InGa2Sb3 in P3m1, (11-20) surface, 6.6 Å film by PBEsol (remark: doubtful: the gap is so narrow that the bands may be crossed or inverted) => calculated min. direct gap 0.454 eV
ZrTiSi4 in Amm2, Al substituting for Si (site 4 of 4), 1 in 20 by r2SCAN (remark: doubtful: the average over energy may be far from the value at the Fermi level itself, and can even change the other way) => N(E) within ~0.4 eV of EF 0.243 states/eV per atom
S4TiV in P2/m, freestanding sheet, 1 layer by MACE-MPA-0 (machine-learned potential) (remark: doubtful: it includes the strain energy of another functional's geometry) => ΔEf -1.0 eV atom⁻¹
K2TaNbO6 in P4/mmm, neutral K vacancy, 40-atom cell by HSE06 => calculated largest eigenvalue gap in the neighborhood of the Fermi level 3.125 eV, calculated HOMO-LUMO gap 0.000 eV, maximum spin magnetic moment on a single atom 0.060 Bohr magnetons [experiment: undoped KTa0.5Nb0.5O3 (alloy): band gap 3.6 eV]
Ag2Bi2Cl4STe in Amm2 by LDA => calculated Eg 1.3 eV
rock-salt ZnO in Fm-3m by PBE => GH 61.55 GPa, modulus of elasticity (Hill average) 164.3 GPa, C11 219.7 GPa, C12 138.6 GPa, C44 81.41 GPa, Poisson's ratio from the Hill-averaged bulk and shear moduli 0.335 [experiment: ZnO (hexagonal, P63mc): Young's modulus 122 GPa (293 K, polycrystal average from single-crystal data); ZnO (wurtzite, P63mc): Poisson's ratio 0.353 (single crystal, 298 K, Hill average from single-crystal constants, ultrasonic pulse); ZnO (zincite, P63mc): shear modulus 44.2 GPa (polycrystal, 298 K, 99% dense, ultrasonic interferometry)]
Al3As2Sb in I-4m2, (1 0 0) surface plane, 6.3 Å film by HSE06 => calculated min. direct gap 0.923 eV
NbCo6Ge6 in P6/mmm, (10-11) surface, 7.5 Å film by PET-OMat-S (machine-learned potential) => surface energy 1.4 J/m^2
BN in Fmm2, freestanding sheet, 3 layers by rev-vdW-DF2 => valence band maximum below the vacuum level 5.9 eV
ordered Cd0.25Zn0.75S, (11-20)-oriented slab, about 8 Å thick (on the ordered crystal's own axes), with Se for the outermost S by r2SCAN => valence band maximum below the vacuum level 6.4 eV
CGaNb2 in P63/mmc, neutral gallium vacancy, 32-atom cell, from the pure elements by rev-vdW-DF2 (remark: doubtful: it includes the strain energy of another functional's geometry) => ΔEf 2.5 eV
D022-TiGa3 in I4/mmm, (100) surface, 3.8 Å film by r2SCAN => electron work function 4.2 eV
CdSSeZn in Pmc21, (0 1 0) surface plane, 21.1 Å film by PBEsol+D3(BJ) => conduction band minimum below the vacuum level 4.5 eV
N2Zr3 in R-3c, oxygen-for-nitrogen substitution, 1 in 12 by r2SCAN => a-axis length 5.649 angstrom, c-axis length 15.71 angstrom, doped-site bond distance d_avg, averaged over the 6 nearest neighbours 2.308 angstrom, atomic volume change ΔΩ/Ω0 -0.064 %
cristobalite-type GeO2 in P41212, (0 0 1) surface plane, 12.6 Å film by vdW-DF => conduction band minimum below the vacuum level 5.7 eV
Al6CuIrMo in I4mm, (1 0 0) surface plane, 6.0 Å film by PBE => electron work function 4.3 eV
Cl3Lu in C2/m by LDA => calculated Eg 4.5 eV
Ca3Cl3P perovskite, neutral phosphorus vacancy, 28-atom cell by PBE => avg. 1NN radial relaxation around the defect (+ outward, − inward) 0.055 angstrom, largest displacement of a host atom 0.055 angstrom
2H delafossite AlCuO2, (11-20) surface plane, 4.3 Å film by PBE => surface energy 1.4 J/m^2
SrSnP in P4/nmm, neutral Sn interstitial, 24-atom cell by PBEsol => largest displacement of a host atom 1.263 angstrom
NiO in Fm-3m, (0 0 1) surface plane, 4.2 Å film by PBE (remark: not the ground state; doubtful) => N(E) within ~0.2 eV of EF 0.392 states/eV per atom
AlGaP2 in P-4m2 by r2SCAN => cell volume per atom 20 Å³ per atom
Sc5InN6 in P2/m, neutral Sc vacancy (site 2 of 3), 24-atom cell by PBE (remark: doubtful: the moment doesn't fit the electron count, so bands are partly filled on this k-mesh) => total magnetization of the cell 0.770 Bohr magnetons, maximum spin magnetic moment on a single atom 0.240 Bohr magnetons
ordered LiMg0.5Hg0.5 in P4/mmm by AM05 (remark: doubtful: the cell and its end members may not have kept one structure) => excess enthalpy over a mechanical mixture of Pm-3m LiHg and Pm-3m LiMg -36.94 meV atom⁻¹
NiPdSi2 in Pmmn by r2SCAN => N(E) within ~0.2 eV of EF 0.254 states/eV per atom
Al9Nb3Ti4 in P4/mmm by PBEsol => a-axis length 5.599 angstrom, c-axis length 8.138 angstrom [experiment: a = 5.607, c = 8.27 Å (X-ray diffraction)]
ScIn3N4 in Pm-3m, Zr substituting for Sc, 1 in 4 by PBE (remark: doubtful: it includes the strain energy of another functional's geometry) => energy of substitution 0.6 eV
MoSi in P213, (0 0 1) surface plane, 4.8 Å film by PBEsol => surface energy 2.3 J/m^2
Ta4Nb2CN5 in Pm, neutral N vacancy (site 3 of 5), 24-atom cell by revPBE (remark: doubtful: the average over energy may be far from the value at the Fermi level itself, and can even change the other way) => N(E) within ~0.4 eV of EF 0.150 states/eV per atom
Al2Ga4N5P in P3m1 by PBE => a-axis length 3.280 angstrom, c-axis length 16.30 angstrom
Fe3Co2Ni in P4/mmm, (110) surface, 6.1 Å film by MEAM (force field) => surface energy 2.2 J/m^2
Be3CdSSe3 in R3m, iodine-for-sulfur substitution, 1 in 4 by r2SCAN (remark: doubtful) => total magnetization of the cell 0.199 Bohr magnetons, maximum spin magnetic moment on a single atom 0.007 Bohr magnetons